Simulation summary

According to DFT (LDA), ordered Ti0.5Hf0.5O2 (space group F-43m) (ε_biax = -0.5% in the (001) plane) has a volume of 26.2 Å³/atom. At the r2SCAN+D4 level, ordered SbTe0.5Se0.5 (space group P3m1) (ε_biax = +1% in the (0001) plane) (remark: doubtful: the gap is so narrow that the bands may be crossed or inverted) shows a calculated smallest direct gap of 0.129 eV. According to PET-MAD-S 1.6 (machine-learned potential), In2GaTe3 (space group Immm) has a formation energy of -0.34 eV/atom. According to rev-vdW-DF2, SiAsI (space group P3m1) has a volume of 25.5 Å³/atom. At the SevenNet-0 (machine-learned potential) level, Hf3SiO8 (space group P2/m) (at 4 gigapascals) shows a volume of 11.3 Å³/atom. At the DFT (LDA) level, GdRh3B (space group Pm-3m) (-3.6% strain along [001], no Poisson relaxation) shows a net magnetic moment of 1.40 μB/atom. In the lab, unstrained GdRh3B (cubic perovskite, Pm-3m) shows a saturation moment per atom of 1.374 μB (ceramic, 2 K, isothermal magnetisation). According to SevenNet-0 (machine-learned potential), ordered Cd0.5Zn0.5SnO2 (space group P4mm) (remark: doubtful: it includes the strain energy of another functional's geometry) has a formation energy of -1.11 eV/atom. According to rSCAN, GeBi3SbSe7 (space group P3m1) has a calculated smallest direct gap of 0.408 eV. According to GFN1-xTB (tight binding), ordered Ge0.125Si0.875 (space group P-4m2) has an elastic Debye temperature of 496.9 K. At the DFT-PBE level, a sheet of PbO shows a hole mass (harmonic mean over directions) of 1.719 m_e. At the DFT-PBE level, Sc2Cr5B2C2 (space group Pbam) shows a formation energy of -0.20 eV/atom. At the DFT (LDA) level, Nb2WMo (space group P2/m) shows a lattice constant a of 2.747 Å, a lattice constant b of 4.480 Å, a lattice constant c of 5.266 Å, a density of 12.11 g/cm³, a mean distance to the nearest neighbour of 2.742 Å and a β of the conventional cell of 99.89 °. According to DFT (LDA), TiSeS (space group P-3m1) has a density of states within about 0.2 eV of the Fermi level of 0.282 states/eV per atom. At the DFT-PBEsol level, Ag2Cu3NiSn2 (space group Amm2) (ε_biax = +1% in the (001) plane) shows a longest distance from Ni to its first shell of neighbours of 2.934 Å and a strain normal to the (001) plane of -1.304 %. According to DFT (LDA), In2GaAlO6 (space group P-6m2) (at 2 GPa) (remark: doubtful) has a hole mass (harmonic mean over directions) of 1.758 m_e. According to DFT-PBEsol, CoCu2 (space group P-3m1) (remark: without LO-TO splitting) has a highest zone-center phonon frequency of 255 cm-1. At the DFT-PBE level, beta-Si3N4 (space group P63/m) (initialized in the P63 phase) shows a lowest optical phonon at the zone centre (negative if imaginary) of 176.8 cm⁻¹ and a mean electronic relative permittivity of 4.267. Measurements on it find an electronic permittivity of 4. According to DFT-PBE, Zr5Si3 (space group P63/mcm) (at the lattice parameters of Ta5Si3) has a density of states within about 0.4 eV of the Fermi level of 0.456 states/eV per atom. At the DFT-r2SCAN level, AgNiCu2Al4 (space group Pmmm) shows a volume of 13.4 Å³/atom. At the DFT-PBE level, FePtB (space group Cm) shows a mean distance from the Pt site to its 15 nearest neighbours of 2.710 Å. According to PET-MAD-S 1.6 (machine-learned potential), B4NP3 (space group R3m) has an elastic constant C44 of 154.6 GPa. According to PBE+D3(BJ), a sheet of Ga4N3Cl3 (+2% uniaxial strain along a shortest lattice vector, other dimensions held) has a calculated band gap of 2.24 eV. According to DFT-PBE, CuAlCr4S8 (space group F-43m) (at 12 GPa) has a density of states within about 0.4 eV of the Fermi level of 0.156 states/eV per atom, a spin polarisation near the Fermi level of 23.91 % and a largest spin moment on one atom of 2.852 μB. When CuAlCr4S8 (F-43m) at ambient pressure is measured, the ordered moment is 2.2 μB (for Cr, 2 K, powder neutron diffraction). According to MACE-MPA-0 (machine-learned potential), ordered Sn0.75Si0.25O2 (space group R-3) has a bulk modulus of 233 GPa. At the DFT-r2SCAN level, ordered Hf0.5Ti0.5NbC2 (space group C2/m) (-1.5% biaxial (100) strain at constant perpendicular cell length) shows a mean distance to the nearest neighbour of 2.197 Å, a shortest distance from Ti to its first shell of neighbours of 2.200 Å and a longest distance from Ti to its first shell of neighbours of 2.201 Å. At the SevenNet-l3i5 (machine-learned potential) level, vacancy-ordered double perovskite K2PtBr6 (space group Fm-3m) (ε_biax = -1.5% in the (001) plane) shows a volume of 32.1 Å³/atom. Experimentally, unstrained K2PtBr6 (Fm-3m) has a volume of 30.80 Å³/atom (diffraction). At the TPSS level, WTiO4 (space group Cmmm) (ε_biax = -0.5% in the (100) plane) shows a density of states within about 0.2 eV of the Fermi level of 0.581 states/eV per atom. At the PBE+U level, MnReO5 (space group Pnma) shows a lattice constant a of 12.00 Å, a lattice constant b of 5.519 Å and a lattice constant c of 7.021 Å. According to DFT-r2SCAN, MnSiO3 (space group R-3) (at the lattice parameters of MnGeO3) has a net magnetic moment of 0.00 μB/atom. According to DFT-PBE, PdPBr (space group P212121) (ε_biax = -1.5% in the (100) plane) has a longest distance from Pd to its first shell of neighbours of 2.633 Å and a strain normal to the (100) plane of 0.940 %. According to rev-vdW-DF2, MoSeTe (space group P-6m2) (ε_biax = -3% in the (0001) plane) has a lowest optical phonon at the zone centre (negative if imaginary) of 26.44 cm⁻¹. At the DFT-r2SCAN level, ordered YSc0.5In0.5N2 (space group P2/m) shows a shear modulus (Hill average) of 112.5 GPa, a Young's modulus (Hill average) of 279.4 GPa, a Poisson's ratio (Hill average) of 0.242, a longitudinal speed of sound in a polycrystal of 7.348 km/s and a transverse speed of sound in a polycrystal of 4.290 km/s.